Relaxed structures from a DFT study of Cd on Si's site in HfSiO4 (I41/amd)

They can include metastable forms and reference structures, such as a clean host or a free molecule. Learned potentials proposed many of the starting structures, and made any amorphous part.

A periodic cell (CdHf16O64Si15, charge -3, atomic moments summing to 0.7 μB), relaxed in r2SCAN with forces of up to 0.45 eV/Å left:
96
Lattice="6.5812 -6.5812 5.9708 6.5812 6.5812 5.9708 -6.5812 -6.5812 5.9708" pbc="T T T"
O 1.265 -1.772 2.573
O -1.122 -1.45 2.644
Si 0.139 -1.276 3.763
Hf 3.268 1.544 3.763
O 1.063 0.228 3.908
O 3.509 -0.498 4.1
O 3.298 -2.896 4.167
O 0.154 -2.721 4.767
Hf 0.032 -4.828 5.178
Si 3.3 -1.655 5.208
O 4.477 -4.978 5.597
O -4.449 -4.871 5.6
O -2.034 -4.922 5.639
O 2.078 -4.942 5.643
O 4.499 1.633 5.633
O 2.072 1.725 5.632
O 2.06 -1.551 6.256
O 4.48 -1.618 6.313
Hf 6.561 -1.647 6.622
Si -3.263 -4.943 6.702
Si 3.309 -4.927 6.719
Hf -0.071 -1.654 6.695
Si 3.281 1.689 6.71
Hf 6.626 5.043 6.719
O 6.696 -6.178 6.915
O 6.45 -3.569 6.858
O 0.014 -6.139 7.099
O 0.005 -3.722 7.093
O 6.568 0.45 7.136
O 6.546 2.871 7.098
O -3.316 -6.177 7.762
O 3.311 -6.127 7.808
O -3.316 -3.767 7.822
O 3.296 -3.686 7.756
O 3.279 0.47 7.791
O 3.33 2.903 7.789
Hf -3.296 -8.258 8.178
Hf 3.395 -8.174 8.225
Si 0.007 -4.935 8.19
Hf 3.292 -1.629 8.181
Si 6.58 1.684 8.189
Cd 7.252 -4.673 8.431
O -1.178 -8.199 8.535
O 1.275 -8.147 8.584
O -1.222 -1.676 8.609
O 1.233 -1.679 8.593
O 7.784 -1.684 8.607
O 5.343 -1.605 8.63
O -1.232 -4.92 9.251
O 1.214 -4.909 9.27
O 5.374 1.704 9.289
O 7.802 1.659 9.272
O 5.319 -4.894 9.498
Si 0.028 -8.169 9.623
Hf 3.394 -4.92 9.736
Si 0.013 -1.659 9.665
Si 6.569 -1.635 9.694
Hf 9.882 1.627 9.711
Hf 3.29 1.677 9.691
O 3.348 -9.414 10.085
O 9.906 -2.883 10.116
O 3.293 -2.836 10.082
O 9.876 -0.453 10.108
O 3.303 -0.398 10.103
O 3.283 -6.997 10.159
O 0.008 -9.406 10.636
O -0.016 -6.967 10.724
O 0 -2.863 10.746
O 0.011 -0.413 10.666
O 6.607 -0.389 10.749
O 6.597 -2.842 10.786
O 5.918 -7.12 11.056
Si 3.297 -8.235 11.207
Hf 6.489 -5.09 11.202
Hf -0.002 -4.9 11.182
Si 9.9 -1.666 11.191
Si 3.317 -1.633 11.161
Hf -0.005 -11.502 11.256
O 2.038 -4.927 11.632
O 4.46 -4.898 11.726
O 2.041 -8.213 12.236
O 2.11 -1.67 12.227
O 4.529 -1.641 12.235
O 8.69 -1.635 12.264
O 11.112 -1.639 12.27
O 4.399 -8.437 12.385
Hf 6.62 -1.645 12.647
Si 3.224 -4.952 12.731
O 6.599 -3.7 13.121
O 6.625 -6.159 13.167
O 3.242 -6.19 13.779
O 3.26 -3.741 13.804
Hf 3.266 -8.276 14.194
Si 6.596 -4.907 14.199
O 5.348 -4.933 15.236
O 7.827 -4.892 15.253

A periodic cell (CdHf16O64Si15, charge +4, atomic moments summing to 1.7 μB), relaxed in r2SCAN with forces of up to 0.62 eV/Å left:
96
Lattice="6.5812 -6.5812 5.9708 6.5812 6.5812 5.9708 -6.5812 -6.5812 5.9708" pbc="T T T"
Cd 1.048 0.762 1.821
O 1.193 -1.429 2.641
O -1.178 -1.623 2.661
Si 0.004 -1.593 3.793
Hf 3.552 1.711 3.772
O 3.267 -2.807 4.099
O 3.337 -0.371 4.129
O 0.067 -2.855 4.786
O 0.04 -0.392 4.879
Hf 0.051 -4.944 5.211
Si 3.313 -1.603 5.211
O 2.128 1.666 5.52
O -2.033 -4.885 5.62
O 2.109 -4.946 5.631
O 4.533 -4.76 5.625
O -4.528 -4.865 5.733
O 4.576 1.682 5.653
O 4.543 -1.651 6.283
O 2.101 -1.591 6.295
Si 3.324 -4.876 6.71
Si -3.205 -4.826 6.698
Hf 6.614 -1.653 6.719
Hf 0.043 -1.647 6.728
Si 3.305 1.667 6.689
Hf 6.533 4.602 6.843
O 6.731 -3.864 7.039
O 0.028 -6.12 7.104
O 0.041 -3.692 7.118
O 6.609 0.34 7.136
O 6.671 2.695 7.172
O -3.329 -6.071 7.809
O 3.41 -6.102 7.792
O 3.193 -3.676 7.796
O 3.293 0.454 7.769
O 3.293 2.874 7.777
O -3.243 -3.693 7.858
Hf -3.206 -8.259 8.201
Hf 3.281 -8.204 8.207
Si 0.075 -4.908 8.17
Hf 3.325 -1.622 8.198
Si 6.619 1.488 8.259
O -1.19 -8.141 8.598
O 1.239 -8.146 8.595
O 1.248 -1.658 8.62
O 5.403 -1.744 8.602
O 7.832 -1.68 8.621
O 5.264 -4.486 8.73
O -1.189 -1.632 8.662
O 6.27 -5.106 9.341
O -1.114 -4.907 9.29
O 1.243 -4.917 9.296
O 5.391 1.6 9.29
O 7.835 1.562 9.311
Si 0.031 -8.117 9.661
Hf 3.221 -4.888 9.687
Si 0.048 -1.699 9.681
Si 6.613 -1.707 9.7
Hf 3.337 1.673 9.664
Hf 9.879 1.664 9.719
O 3.323 -9.416 10.1
O 3.336 -6.971 10.11
O 3.276 -2.834 10.13
O 9.888 -2.848 10.124
O 3.29 -0.388 10.12
O 9.968 -0.406 10.141
O 0.382 -0.264 10.586
O 0.018 -9.319 10.75
O 0.032 -6.945 10.768
O 6.636 -2.918 10.789
O -0.002 -2.812 10.842
O 6.579 -0.465 10.761
Hf -0.025 -11.288 11.037
Si 3.33 -8.199 11.189
Hf 0.077 -4.98 11.21
Si 3.27 -1.609 11.204
Si 9.897 -1.636 11.209
Hf 6.606 -4.915 11.44
O 4.534 -4.907 11.538
O 2.105 -4.927 11.609
O 12.965 -0.05 11.951
O 2.103 -8.226 12.268
O 4.547 -8.212 12.279
O 11.092 -1.764 12.312
O 2.053 -1.634 12.314
O 4.5 -1.611 12.28
O 8.672 -1.591 12.272
Si 3.339 -4.922 12.669
Hf 6.605 -1.592 12.65
O 6.585 -3.67 13.138
O 6.637 -6.121 13.18
O 3.351 -6.127 13.757
O 3.316 -3.706 13.752
Hf 3.316 -8.174 14.186
Si 6.621 -4.878 14.213
O 5.383 -4.874 15.251
O 7.838 -4.779 15.26

A periodic cell (CdHf16O64Si15, atomic moments summing to 1.8 μB), relaxed in r2SCAN with forces of up to 0.30 eV/Å left:
96
Lattice="6.5812 -6.5812 5.9708 6.5812 6.5812 5.9708 -6.5812 -6.5812 5.9708" pbc="T T T"
O -1.199 -1.602 2.661
O 1.215 -1.59 2.655
Si 0.011 -1.628 3.748
Hf 3.359 1.639 3.799
O 3.294 -2.854 4.153
O 3.326 -0.426 4.167
O 0.01 -2.87 4.801
O 0.015 -0.45 4.867
Hf 0.006 -4.943 5.235
Si 3.306 -1.644 5.236
O -4.499 -4.941 5.624
O 4.486 -4.941 5.59
O -2.071 -4.942 5.673
O 2.075 -4.943 5.671
O 4.548 1.639 5.672
O 2.101 1.643 5.837
O 2.096 -1.653 6.317
O 4.523 -1.624 6.307
O 6.52 -6.275 6.74
Si -3.309 -4.942 6.731
Si 3.32 -4.942 6.72
Hf 0.011 -1.665 6.708
Hf 6.588 -1.601 6.691
Hf 6.588 4.873 6.696
O 6.527 -3.615 6.751
Si 3.37 1.64 6.8
O 0.005 -6.152 7.116
O 0.004 -3.733 7.115
O 6.595 0.435 7.16
O 6.594 2.841 7.162
O -3.337 -6.15 7.819
O 3.353 -6.149 7.811
O -3.335 -3.735 7.821
O 3.355 -3.737 7.813
O 3.386 0.414 7.859
O 3.391 2.865 7.86
Hf -3.29 -8.223 8.223
Hf 3.309 -8.225 8.225
Cd 6.656 -4.951 8.218
Si 0.009 -4.942 8.195
Hf 3.309 -1.659 8.222
Si 6.59 1.636 8.248
O -1.216 -8.157 8.596
O 1.235 -8.149 8.592
O -1.215 -1.726 8.598
O 1.235 -1.739 8.593
O 5.381 -1.7 8.629
O 7.797 -1.711 8.627
O -1.19 -4.942 9.286
O 1.214 -4.941 9.279
O 5.38 1.636 9.329
O 7.801 1.637 9.327
Si 0.012 -8.173 9.655
O 5.275 -4.957 9.686
Hf 3.25 -4.942 9.737
O 7.936 -4.942 9.709
Si 0.013 -1.71 9.656
Si 6.59 -1.677 9.717
Hf 3.31 1.64 9.745
Hf 9.864 1.64 9.728
O 3.298 -9.438 10.131
O 3.277 -7.006 10.136
O 3.28 -2.877 10.133
O 9.908 -2.874 10.136
O 3.295 -0.446 10.131
O 9.876 -0.448 10.125
O 0.02 -9.443 10.624
O 0.028 -0.436 10.621
O 0.009 -6.994 10.779
O 0.007 -2.888 10.782
O 6.591 -2.856 10.833
O 6.591 -0.437 10.773
Hf -0.006 -11.52 11.078
Si 3.291 -8.224 11.208
Hf 0.017 -4.944 11.209
Si 3.291 -1.66 11.207
Si 9.887 -1.658 11.208
Hf 6.613 -4.943 11.338
O 2.071 -4.939 11.627
O 4.529 -4.937 11.779
O 2.073 -8.214 12.279
O 4.505 -8.233 12.286
O 2.073 -1.674 12.28
O 4.503 -1.651 12.287
O 8.676 -1.651 12.288
O 11.104 -1.68 12.279
Si 3.252 -4.941 12.748
Hf 6.59 -1.639 12.678
O 6.597 -6.185 13.157
O 6.595 -3.699 13.156
O 3.228 -6.166 13.81
O 3.228 -3.718 13.812
Hf 3.291 -8.241 14.189
Si 6.595 -4.942 14.192
O 5.35 -4.942 15.225
O 7.834 -4.938 15.232

A periodic cell (CdHf16O64Si15, atomic moments summing to 1.8 μB), relaxed in r2SCAN with forces of up to 0.24 eV/Å left:
96
Lattice="6.5812 -6.5812 5.9708 6.5812 6.5812 5.9708 -6.5812 -6.5812 5.9708" pbc="T T T"
O -1.187 -1.59 2.648
O 1.216 -1.598 2.657
Si 0.011 -1.629 3.753
Hf 3.346 1.657 3.761
O 3.293 -2.845 4.153
O 3.327 -0.416 4.154
O 0.011 -2.864 4.8
O -0.002 -0.428 4.842
Hf 0.01 -4.942 5.236
Si 3.308 -1.632 5.231
O -4.475 -4.916 5.593
O 4.514 -4.927 5.609
O -2.06 -4.937 5.667
O 2.088 -4.944 5.668
O 4.536 1.647 5.653
O 2.084 1.648 5.781
O 2.09 -1.63 6.302
O 4.522 -1.633 6.307
O 6.654 -6.358 6.62
Si -3.304 -4.929 6.718
Si 3.329 -4.928 6.722
Hf 0.009 -1.656 6.705
Hf 6.594 -1.66 6.699
Hf 6.599 4.797 6.725
O 6.614 -3.681 6.838
Si 3.35 1.648 6.768
O 0.013 -6.147 7.121
O 0.014 -3.729 7.107
O 6.589 0.397 7.155
O 6.592 2.798 7.164
O -3.351 -6.142 7.804
O 3.389 -6.136 7.815
O -3.319 -3.726 7.811
O 3.331 -3.723 7.81
O 3.358 0.426 7.834
O 3.378 2.874 7.829
Hf -3.279 -8.219 8.216
Hf 3.302 -8.215 8.22
Cd 6.529 -5.204 8.208
Si 0.012 -4.93 8.195
Hf 3.312 -1.655 8.217
Si 6.593 1.588 8.248
O -1.211 -8.164 8.597
O 1.235 -8.163 8.601
O -1.218 -1.757 8.577
O 1.236 -1.748 8.576
O 5.381 -1.697 8.635
O 7.804 -1.693 8.634
O -1.193 -4.929 9.282
O 1.213 -4.93 9.285
O 5.38 1.626 9.321
O 7.802 1.623 9.327
Si 0.009 -1.7 9.633
Si 0.01 -8.17 9.663
O 7.901 -4.891 9.659
O 5.261 -4.813 9.681
Si 6.593 -1.671 9.716
Hf 3.314 1.65 9.726
Hf 9.873 1.648 9.731
Hf 3.257 -4.922 9.763
O 3.315 -9.424 10.115
O 3.285 -6.996 10.127
O 3.264 -2.86 10.133
O 9.908 -2.864 10.135
O 3.286 -0.432 10.124
O 9.904 -0.437 10.126
O -0.002 -0.347 10.473
O 0.007 -9.412 10.679
O 0.008 -6.985 10.773
O 0.011 -2.85 10.791
O 6.59 -0.425 10.773
O 6.607 -2.83 10.851
Hf 0.023 -11.485 11.071
Si 3.297 -8.215 11.2
Hf 0.009 -4.958 11.2
Si 3.287 -1.645 11.203
Si 9.902 -1.648 11.206
Hf 6.571 -4.908 11.316
O 2.054 -4.935 11.637
O 4.499 -4.947 11.782
O 2.08 -8.211 12.272
O 4.511 -8.219 12.276
O 2.072 -1.682 12.278
O 11.122 -1.673 12.277
O 4.501 -1.634 12.283
O 8.69 -1.626 12.29
Hf 6.592 -1.629 12.672
Si 3.235 -4.936 12.759
O 6.59 -3.69 13.134
O 6.59 -6.172 13.157
O 3.226 -6.16 13.822
O 3.213 -3.707 13.815
Hf 3.288 -8.234 14.184
Si 6.589 -4.922 14.184
O 5.346 -4.877 15.219
O 7.836 -4.876 15.214

A periodic cell (CdHf16O64Si15, charge -2), relaxed in r2SCAN:
96
Lattice="6.5812 -6.5812 5.9708 6.5812 6.5812 5.9708 -6.5812 -6.5812 5.9708" pbc="T T T"
O -1.222 -1.57 2.657
O 1.213 -1.624 2.679
Si -0.01 -1.617 3.736
Hf 3.203 1.652 3.817
O 3.294 -2.857 4.183
O 3.295 -0.429 4.165
O -0.025 -2.853 4.802
O -0.027 -0.432 4.849
Hf -0.011 -4.929 5.243
Si 3.283 -1.634 5.243
O -4.464 -4.897 5.585
O -2.073 -4.931 5.683
O 2.067 -4.932 5.681
O 4.496 -4.948 5.652
O 4.511 1.647 5.689
O 2.077 1.65 5.826
O 2.061 -1.635 6.307
O 4.487 -1.616 6.323
Hf 6.578 4.922 6.628
O 6.78 -6.326 6.729
Si -3.322 -4.928 6.739
Hf 6.57 -1.691 6.66
Hf -0.018 -1.642 6.704
Si 3.298 -4.928 6.75
O 6.638 -3.61 6.818
Si 3.329 1.649 6.803
O -0.014 -6.136 7.122
O -0.016 -3.722 7.119
O 6.564 0.423 7.17
O 6.566 2.849 7.166
O -3.36 -6.156 7.795
O 3.329 -6.141 7.828
O -3.346 -3.713 7.809
O 3.3 -3.708 7.814
O 3.348 0.425 7.866
O 3.354 2.88 7.86
Hf -3.322 -8.21 8.227
Hf 3.292 -8.204 8.227
Cd 6.325 -5.099 8.216
Si -0.04 -4.928 8.216
Hf 3.287 -1.655 8.23
Si 6.571 1.636 8.239
O -1.24 -8.14 8.585
O 1.215 -8.136 8.595
O -1.25 -1.744 8.569
O 1.206 -1.727 8.579
O 7.785 -1.674 8.646
O 5.344 -1.699 8.655
O -1.253 -4.937 9.285
O 1.172 -4.932 9.29
O 5.361 1.651 9.33
O 7.773 1.653 9.34
Si -0.018 -8.163 9.649
O 7.865 -4.9 9.616
Si -0.027 -1.711 9.631
Si 6.57 -1.659 9.715
Hf 3.294 1.655 9.741
Hf 3.23 -4.921 9.832
O 5.15 -4.783 9.758
Hf 9.857 1.647 9.757
O 3.294 -9.42 10.129
O 3.25 -7.001 10.142
O 9.881 -2.851 10.144
O 3.212 -2.842 10.136
O 3.275 -0.424 10.147
O 9.866 -0.428 10.149
O -0.022 -9.421 10.615
O -0.057 -0.444 10.573
O -0.018 -6.983 10.769
O -0.019 -2.893 10.756
O 6.566 -0.412 10.772
O 6.594 -2.811 10.859
Hf 0.025 -11.512 11.155
Si 3.275 -8.212 11.211
Hf -0.041 -4.947 11.214
Si 3.274 -1.645 11.214
Si 9.866 -1.642 11.216
Hf 6.566 -4.907 11.273
O 2.024 -4.93 11.671
O 4.484 -4.961 11.889
O 2.066 -8.193 12.281
O 4.486 -8.213 12.283
O 2.075 -1.712 12.289
O 11.077 -1.658 12.288
O 4.494 -1.647 12.279
O 8.656 -1.63 12.295
Hf 6.571 -1.627 12.683
Si 3.202 -4.939 12.803
O 6.584 -6.175 13.16
O 6.582 -3.686 13.162
O 3.158 -6.165 13.862
O 3.179 -3.71 13.859
Hf 3.253 -8.243 14.2
Si 6.565 -4.932 14.2
O 5.322 -4.926 15.238
O 7.81 -4.926 15.242

A periodic cell (CdHf42O168Si41, charge -2), relaxed in r2SCAN:
252
Lattice="-13.1625 0 5.9708 -6.5812 -13.1625 0 3.2906 3.2906 14.927" pbc="T T T"
O -4.502 -8.21 0.312
Si -3.291 -4.933 0.746
O -6.617 -12.79 0.892
O -9.866 -12.736 1.829
O -3.296 -6.154 1.822
O -3.294 -3.718 1.826
Cd -6.252 -11.177 2.242
Si -6.581 -4.914 2.235
Hf -3.268 -1.624 2.24
O -5.374 -8.275 2.624
O -7.812 -8.211 2.65
O -5.355 -1.637 2.654
O -1.219 -1.635 2.651
O -11.961 -11.508 3.335
O -7.794 -4.926 3.318
O -5.364 -4.928 3.313
O -7.861 -11.555 3.59
Si -6.587 -8.235 3.712
Hf -9.872 -4.939 3.731
Hf -3.289 -4.933 3.72
Si -6.568 -1.64 3.736
Hf -9.783 -11.52 3.796
O -3.307 -7.007 4.146
O -9.862 -2.861 4.139
O -9.886 -9.429 4.153
O -9.872 -6.998 4.157
O -3.284 -2.874 4.154
O -3.309 -0.446 4.163
O -13.167 -9.434 4.818
O -6.551 -9.435 4.817
O -13.158 -7.007 4.815
O -6.569 -7.008 4.789
O -6.57 -2.863 4.807
O -6.581 -0.429 4.82
O -0.057 -0.502 4.893
Hf -13.158 -11.513 5.218
Si -9.875 -8.22 5.229
Hf -13.16 -4.925 5.245
Hf -6.582 -4.94 5.215
Si -3.296 -1.657 5.234
Si -9.867 -1.647 5.223
Hf -6.591 -11.564 5.256
O -17.663 -11.484 5.635
O -11.083 -4.934 5.638
O -8.652 -4.93 5.638
O -4.508 -4.937 5.631
O -2.072 -4.939 5.632
O -15.236 -11.503 5.658
O -11.119 -11.509 5.681
O -8.677 -11.521 5.784
O -15.238 -8.237 6.303
O -11.089 -8.22 6.315
O -8.659 -8.225 6.31
O -4.495 -8.223 6.326
O -11.076 -1.66 6.299
O -4.514 -1.653 6.312
O -2.091 -1.665 6.329
O -8.646 -1.649 6.296
Si -16.461 -11.52 6.736
Hf -13.165 -8.228 6.719
Hf -6.578 -8.243 6.702
Si -9.87 -4.927 6.718
Si -3.29 -4.934 6.705
Hf -6.587 -1.643 6.719
Hf -13.164 -1.549 6.662
Si -9.923 -11.511 6.775
O -13.162 -10.295 7.144
O -13.165 -6.165 7.137
O -6.59 -6.158 7.114
O -13.16 -3.731 7.123
O -6.587 -3.723 7.119
O -6.578 0.428 7.142
O -6.605 -10.28 7.165
O -0.004 0.41 7.173
O -16.506 -10.307 7.825
O -9.921 -10.289 7.849
O -9.872 -6.147 7.795
O -3.286 -6.147 7.786
O -9.868 -3.715 7.801
O -3.297 -3.719 7.786
O -9.859 0.416 7.799
O -3.344 0.431 7.847
Si -13.152 -11.517 8.218
Si -6.578 -11.511 8.216
Hf -16.467 -8.238 8.209
Hf -9.874 -8.219 8.218
Hf -3.284 -8.219 8.228
Si -13.164 -4.933 8.202
Si -6.591 -4.942 8.193
Hf -9.883 -1.626 8.217
Hf -3.295 -1.635 8.214
O -14.387 -8.233 8.627
O -11.95 -8.223 8.632
O -7.803 -8.216 8.625
O -5.361 -8.221 8.628
O -7.794 -1.655 8.612
O -1.216 -1.652 8.628
O -11.932 -1.607 8.646
O -5.367 -1.642 8.626
O -14.347 -11.517 9.31
O -11.936 -11.512 9.304
O -14.381 -4.948 9.284
O -11.947 -4.949 9.286
O -7.801 -4.937 9.28
O -5.37 -4.94 9.26
O -1.213 1.646 9.301
O 1.231 1.658 9.28
O -18.337 -11.834 9.716
Hf -9.869 -11.507 9.722
Si -13.17 -8.228 9.704
Si -6.583 -8.22 9.699
Hf -9.877 -4.931 9.696
Hf -3.288 -4.912 9.663
Si -13.168 -1.638 9.7
Si -6.587 -1.64 9.698
Si 0.006 -1.643 9.697
Hf -16.426 -11.535 9.835
O -16.442 -9.436 10.138
O -9.867 -9.432 10.137
O -9.875 -7.003 10.118
O -3.282 -6.989 10.11
O -9.877 -2.88 10.132
O -3.295 -2.832 10.091
O -9.757 -0.46 10.149
O -3.283 -0.411 10.13
O -13.16 -9.44 10.79
O -6.589 -9.441 10.773
O -13.171 -7.012 10.781
O -6.587 -7 10.772
O -13.157 -2.888 10.755
O -6.591 -2.858 10.771
O -6.579 -0.43 10.787
O 0.003 -0.427 10.775
Si -16.453 -8.218 11.206
Si -9.873 -8.212 11.205
Si -3.287 -8.207 11.195
Hf -13.16 -4.935 11.182
Hf -6.583 -4.93 11.177
Si -9.849 -1.668 11.214
Si -3.286 -1.633 11.193
Hf -6.56 1.647 11.193
Hf 0.005 1.647 11.186
O -4.509 -4.85 11.536
O -2.059 -4.821 11.518
O -11.089 -4.942 11.606
O -8.659 -4.94 11.604
O -4.497 1.657 11.619
O -2.069 1.652 11.614
O -15.188 -11.517 11.668
O -17.644 -11.449 11.828
O -4.528 -8.209 12.236
O -15.231 -8.214 12.281
O -11.092 -8.215 12.279
O -8.66 -8.21 12.285
O -8.643 -1.672 12.305
O -11.073 -1.64 12.285
O -4.505 -1.631 12.268
O -2.067 -1.634 12.266
Si -3.274 -4.86 12.591
Hf -13.161 -8.224 12.693
Hf -6.586 -8.226 12.69
Si -9.873 -4.937 12.686
Hf -13.164 -1.65 12.685
Hf -6.576 -1.642 12.689
Hf 0.007 -1.644 12.683
Si -3.279 1.66 12.695
Si -9.802 1.661 12.777
O -13.137 -10.295 13.111
O -6.596 -10.315 13.075
O -13.147 -6.155 13.093
O -6.576 -6.136 13.088
O -13.149 -3.724 13.086
O -6.608 -3.708 13.07
O -6.555 0.43 13.109
O -0.003 0.423 13.092
O -3.224 -6.114 13.55
O -3.29 -3.665 13.703
O -16.339 -10.285 13.846
O -9.865 -10.286 13.771
O -9.878 -6.151 13.767
O -9.874 -3.724 13.767
O -9.787 0.426 13.83
O -3.282 0.442 13.768
Hf -9.87 -8.217 14.195
Hf -3.337 -8.226 14.151
Si -13.149 -4.937 14.166
Si -6.603 -4.913 14.162
Hf -9.862 -1.651 14.197
Hf -3.286 -1.618 14.183
Si -6.553 1.648 14.186
Si -0.005 1.643 14.17
O -5.438 -8.283 14.515
O -14.371 -8.213 14.598
O -11.944 -8.222 14.599
O -7.824 -8.217 14.62
O -11.936 -1.65 14.597
O -7.786 -1.655 14.604
O -5.359 -1.641 14.591
O -1.215 -1.633 14.589
O -14.372 -4.934 15.226
O -7.816 -4.941 15.245
O -5.396 -4.818 15.227
O 1.203 1.626 15.244
O -1.221 1.655 15.249
O -11.94 -4.933 15.255
O -7.759 1.645 15.273
O -5.338 1.651 15.264
Hf -3.31 -4.901 15.535
Si -13.158 -8.222 15.68
Si -6.574 -8.231 15.679
O -3.607 -6.812 15.659
Hf -9.866 -4.941 15.679
Si -6.569 -1.649 15.679
Hf -9.846 1.64 15.69
Hf -3.275 1.666 15.687
O -16.454 -9.434 16.102
O -9.881 -9.433 16.097
O -9.886 -7.005 16.096
O -9.866 -2.873 16.09
O -3.29 -2.817 16.068
O -9.868 -0.45 16.095
O -3.288 -0.398 16.093
O -13.162 -6.998 16.747
O -6.543 -6.996 16.733
O -13.148 -2.857 16.747
O -13.156 -9.442 16.753
O -6.585 -2.856 16.765
O -6.561 -0.427 16.751
Hf -13.152 -4.929 17.149
Si -9.874 -8.218 17.184
Hf -6.564 -4.947 17.161
Si -9.868 -1.661 17.175
Hf -6.564 1.648 17.165
O -11.088 1.586 17.538
O -8.642 1.589 17.543
O -11.081 -4.927 17.58
O -8.65 -4.933 17.579
O -4.496 1.655 17.587
O -15.218 -8.228 18.216
O -11.088 -1.659 18.247
O -8.649 -1.656 18.248
O -11.105 -8.22 18.251
Si -9.868 1.595 18.612
Hf -13.176 -8.218 18.677
Si -9.863 -4.93 18.661
O -13.16 -6.135 19.05
O -13.155 -3.711 19.065
O -6.583 2.861 19.07
O -9.878 2.846 19.596
O -9.868 0.4 19.705
Si -13.156 -4.931 20.141
O -11.949 -1.651 20.563
